Simulation summary

- Sn2GeSiO8 [P2/m]: GGA-PBE density ρ 6.047 g/cm^3, average distance from each atom to its closest neighbor 1.901 Å, lattice parameter a 4.591 Å, b lattice parameter 3.030 Å, lattice parameter c 9.201 Å, angle between the a and c axes of the conventional cell 91.34 deg
- TiCo5 [R32]: GGA-PBE (remark: doubtful) density ρ 8.339 g/cm^3, average distance from each atom to its closest neighbor 2.486 Å, lattice parameter a 4.399 Å, lattice parameter c 12.21 Å, mean Ti–neighbor distance (12 nearest neighbors) 2.530 Å, mean Co–neighbor distance (12 nearest neighbors) 2.523 Å
- Li4CuAg3S4 [I-42m]: GGA-PBEsol density ρ 4.569 g/cm^3, average distance from each atom to its closest neighbor 2.468 Å, lattice parameter a 5.805 Å, lattice parameter c 11.72 Å, mean Cu–neighbor distance (10 nearest neighbors) 2.722 Å, mean Ag–neighbor distance (10 nearest neighbors) 2.770 Å
- SrZn3Cu2 [P6/mmm]: GGA-PBEsol density ρ 6.767 g/cm^3, average distance from each atom to its closest neighbor 2.638 Å, lattice parameter a 5.371 Å, lattice parameter c 4.036 Å, mean Cu–neighbor distance (6 nearest neighbors) 2.545 Å, mean Zn–neighbor distance (6 nearest neighbors) 2.592 Å
- Ge [Ia-3]: r²SCAN density ρ 5.711 g/cm^3, average distance from each atom to its closest neighbor 2.431 Å, lattice parameter a 6.965 Å, mean Ge–neighbor distance (4 nearest neighbors) 2.489 Å [measured: density 5846 kg/m³ (δ, cubic, metastable, decompressed from high pressure), a = 6.932 Å]
- GaIn2B5N8 [Pm]: GGA-PBEsol density ρ 5.228 g/cm^3, average distance from each atom to its closest neighbor 1.610 Å, lattice parameter a 5.230 Å, b lattice parameter 2.740 Å, lattice parameter c 10.47 Å, angle between the a and c axes of the conventional cell 99.84 deg
- YInGa4Al2N8 [Cm]: GGA-PBEsol density ρ 5.465 g/cm^3, average distance from each atom to its closest neighbor 1.940 Å, lattice parameter a 10.53 Å, b lattice parameter 6.504 Å, lattice parameter c 7.756 Å, angle between the a and c axes of the conventional cell 132.1 deg
- Sn3PbF8 [Pm-3m]: GGA-PBEsol density ρ 6.025 g/cm^3, average distance from each atom to its closest neighbor 2.515 Å, lattice parameter a 5.820 Å, mean Pb–neighbor distance (8 nearest neighbors) 2.544 Å, mean Sn–neighbor distance (8 nearest neighbors) 2.512 Å